DFT results

Within r2SCAN, orthorhombic AlIn2PAs2 in Imm2 (+1.5% [010]/[001] shear strain) is found to have a calculated band gap of 1.0 eV. ZnMnO2 in P4mm was studied in rev-vdW-DF2, where its calculated band gap equals 0.0 eV. 1T-titanium diselenide (+2% (0001) biaxial strain, out-of-plane dimension fixed) was studied in rev-vdW-DF2, where its calculated band gap equals 0.0 eV. In experiments on unstrained TiSe2 (P-3m1), the band gap is 0.07 eV. PtCuSn2 in P-3m1 (+1% biaxial strain in the (0001) plane) was studied in WC, where its calculated band gap equals 0.0 eV. Within PBE, orthorhombic ZrHf2GeO8 in Amm2 is found to have a calculated band gap of 2.5 eV. trigonal Zn2SeTe in P3m1 (+1% uniaxial deformation along [0001]) was studied in PBEsol, where its calculated band gap equals 0.3 eV. Experiment gives unstrained ZnSe0.5Te0.5 (alloy, F-43m) a band gap of 2.3 eV. Within PBEsol, monoclinic Ta2YLaO8 in P2 ((010) biaxial strain, ε = -2%) is found to have a calculated band gap of 3.9 eV. Within HSE06@PBE, tetragonal SnGeO2 in P4/nmm is found to have a calculated band gap of 1.0 eV. tetragonal Ti2HfSr3O9 in P4/mmm ((001) biaxial strain, ε = +2%) was studied in HSEsol, where its calculated band gap equals 3.1 eV. Zr3SiO8 in Amm2 was studied in PBEsol, where its calculated band gap equals 3.4 eV. orthorhombic SiGeO4 in Cmmm was studied in HSE06@PBE, where its calculated band gap equals 4.8 eV. rhombohedral GaIn4P2As3 in R3m ((11-20) biaxial strain, ε = -0.5%) was studied in LDA, where its calculated band gap equals 0.0 eV.